{"formula": "CsLiUF8", "sg": "I-4", "xc": "DFT-HSE06", "calculated Eg [eV]": 4.51}
{"formula": "Ca2AlTiSi2O9F", "sg": "P-1", "xc": "DFT-HSE06", "calculated Eg [eV]": 4.87}
{"formula": "Sc11Co4In9", "sg": "Cmmm", "xc": "DFT-r2SCAN", "calculated Eg [eV]": 0.00}
{"formula": "Cs2RbTiBr6", "sg": "Pmmn", "xc": "DFT-HSE06", "calculated Eg [eV]": 2.55}
{"formula": "1T-HfS2", "xc": "GW (G0W0@r2SCAN)", "calculated Eg [eV]": 2.21, "observed": "band gap 1.99 eV (1T, CdI2-type, 300 K, optical absorption)"}
{"formula": "C4H4CoN2O10V4", "sg": "P21/m", "xc": "DFT-HSE06", "calculated Eg [eV]": 1.60}
{"formula": "C8H13CdCl2N5O4", "sg": "P-1", "xc": "DFT-HSE06", "calculated Eg [eV]": 4.45}
{"formula": "Ba2OSe", "sg": "I-42d", "xc": "DFT-HSE06", "calculated Eg [eV]": 3.39}